Simulation summary

Al2GaAs3 (space group #156), -1.6% strain applied along the [1-100] axis by PET-OMAD-S+D3(BJ) (machine-learned potential) → mean atomic volume 22.0 A^3/atom
Al4Ni3Pd (space group #123) by DFT-r2SCAN → mean atomic volume 12.4 A^3/atom
RuNi3Si8 (space group Cmmm), -1% biaxial strain in the (001) plane by GFN1-xTB (tight binding) → mean atomic volume 15.1 A^3/atom
ZrSrO3 (space group #62), +0.75% strain applied along the [010] axis by rev-vdW-DF2 → mean atomic volume 14.2 A^3/atom [expt.: unstrained ZrSrO3 (Pnma): volume 13.79 Å³/atom (diffraction)]
In2Ga3AlP6 (space group Cm) by GFN1-xTB (tight binding) → mean atomic volume 23.3 A^3/atom
AlGaMg3O6 (space group #160), +1.5% strain applied along the [0001] axis by DFT-r2SCAN → calculated lowest direct bandgap 3.801 eV
β-Sn3N4 by SevenNet-0 (machine-learned potential) → incompressibility 103 GPa [expt.: Sn3N4 (Fd-3m): bulk modulus 158 GPa (powder, high-pressure X-ray diffraction in argon)]
Pb4SSeTe2 (space group #25), -0.8% (010) biaxial strain by DFT-PBE → mean atomic volume 31.4 A^3/atom
3R-GaSe, (0001)-plane biaxial strain: +1.5%, cell clamped out of plane by PBE+D3(BJ) → mean nearest-neighbor separation 2.478 angstrom, minimum first-shell distance around Se 2.499 angstrom, longest Se–neighbour distance in the first coordination sphere 2.500 angstrom
GaTlSeTe (space group #69), +1.6% strain applied along the [100] axis by DFT-PBEsol → strain energy 1.466 meV atom⁻¹, stress along the uniaxial loading direction (positive for tension) 1.108 GPa
MgZnSn2O6 (space group R3), -1.5% biaxial strain in the (0001) plane by DFT-PBEsol (remark: doubtful) → directionally averaged hole effective mass (harmonic mean) 1.896 m0
Sn2LaKO6 (space group #123), -3% strain applied along the [001] axis by PBE+D3(BJ) (remark: doubtful) → directionally averaged hole effective mass (harmonic mean) 1.716 m0